First-principles data

With DFT-PBEsol, we obtain for the (1 1 0) surface plane of germanium oxide (GeO2) (C2221) (film thickness 4.4 Å) a VBM depth below vacuum of 8.28 eV.
Calculations on a Ni_Co center in Co-Pd compound Co2Pd (P-3m1) (1/18 substitution) with PET-OMat-S (machine-learned potential) yield a substitution energy E_sub of -0.06 eV.
With PBE+D3, we obtain for elemental antimony (Sb) (Im-3m) (remark: doubtful) an electronic density of states near the Fermi level (within about 0.4 eV) of 0.626 states/eV per atom.
Calculations on the (001) surface of reidite (ZrSiO4) (I41/a) (13.1 Å film) with PET-OMAD-S (machine-learned potential) yield a surface energy of 1.05 J/m2.
With DFT-r2SCAN, we obtain for a KO3Cl phase II(11-20) slab (R3m) (film thickness 5.7 Å) a theoretical lowest direct band-gap energy E_dir of 6.315 eV. Experimentally, bulk KO3Cl (P21/m) has a band gap of 8.0 eV (reflection and photoemission yield spectra).
With DFT-PBEsol, we obtain for iridium platinum nickel silicide (Ir2PtNiSi4) (Pm) an electronic density of states near the Fermi level (within about 0.4 eV) of 0.249 states/eV per atom.
Calculations on the (11-20) surface of TiCu (P-6m2) (4.0 Å film) with DFT-PBEsol yield a mean distance to the closest neighbouring atom of 2.570 angstrom, a film thickness t from the outermost nuclear positions of 2.619 angstrom and a closest atom–atom distance of 2.481 angstrom.
With DFT (LDA), we obtain for a rhombohedral elemental bismuth(0001) slab (film thickness 15.5 Å) (remark: doubtful: it includes the strain energy of another functional's geometry) a surface energy of 0.33 J/m2. Experiment gives Bi (phase not stated) a mean surface energy of 0.5 J/m² (513 K).
With MACE-MPA-0+D3(BJ) (machine-learned potential), we obtain for AlIn5Ga2Te3Se5 (Pm) a shear modulus (VRH average) of 14.06 GPa, a Young's modulus E in the Hill approximation of 35.93 GPa, a highest Γ-point phonon frequency of the simulation cell of 346.4 1/cm, a formation energy referenced to the Pm phases of In6Ga2Te3Se5 and Al6Ga2Te3Se5 of 7.899 meV per atom and a Poisson's ratio (Hill) of 0.278.
Calculations on cadmium scandium oxide (CdSc2O4) (R3m) with DFT-PBEsol yield an average volume per atom of 13.3 Å³/atom.
Calculations on a Sc_Zr center in cubic Laves phase ZrV2 (1/8 substitution) with DFT-r2SCAN yield a length of lattice vector a of 7.363 angstrom, a mean distance between the dopant and its 16 nearest neighbours of 3.161 angstrom and a relative variation of the volume per atom of 1.102 %.
Calculations on SnGeO4 (Cmmm) with BLYP yield a theoretical lowest direct band-gap energy E_dir of 0.713 eV.
With DFT-PBEsol, we obtain for EuS (Fm-3m) an average vF of 1.577 10⁵ m/s and a maximum site-projected spin moment of 6.530 μB.
Calculations on a neutral Sn_Si center (site 4 of 5) in SnSi5C6 (P3m1) (48-atom supercell, referenced to the pure elements) with PBE+D3 (remark: doubtful: it includes the strain energy of another functional's geometry) yield an E_form of 2.62 eV.
With rSCAN, we obtain for a FeSi-type ruthenium monosilicide(0 0 1) slab (P213) (film thickness 7.1 Å) (remark: doubtful: it includes the strain energy of another functional's geometry) a surface energy of 2.31 J/m2.
Calculations on a cubic aluminium antimonide(1 1 0) slab (film thickness 8.7 Å) with HSEsol yield an electron affinity (EA) of 4.06 eV. When it is measured, the electron affinity is 3.6 eV ((110) face, photoelectric threshold minus the band gap).
With DFT-PBE, we obtain for the (0 1 0) surface plane of rubidium potassium lanthanum telluride (RbKLa2Te4) (C2/m) (film thickness 7.1 Å) a theoretical lowest direct band-gap energy E_dir of 1.236 eV.
With DFT-HSE06, we obtain for a (100) film of titanium(II) selenide (TiSe) (thickness ≈ 10 Å, S substituted for the outermost Se) (remark: doubtful: this k-mesh is coarse for a metal) a workfunction of 4.70 eV.
With DFT-PBEsol, we obtain for a Ga_Si center in 3R-calcium disilicide (1/32 substitution) a substitution energy E_sub of 0.21 eV.
With PBE+D3(BJ), we obtain for HfSnS4 (C2/m) a formation energy from the elements of -1.05 eV per atom.
Calculations on an α-strontium disilicide(0 0 1) slab (film thickness 6.5 Å) with revTPSS yield a workfunction of 3.31 eV.
Calculations on a sheet of CdZnCl4 (C2/m) (1 layer) with HSE06@PBE yield an electron affinity (EA) of 3.36 eV.
With PBEsol+D3(BJ), we obtain for a sheet of Bi2BrI5 (Cm) (4L) (remark: doubtful) an electron affinity (EA) of 4.43 eV.
Calculations on a sheet of TaWMo2S8 (Cm) (2 layers) with DFT (LDA) yield an electronic density of states near the Fermi level (within about 0.2 eV) of 0.286 states/eV per atom.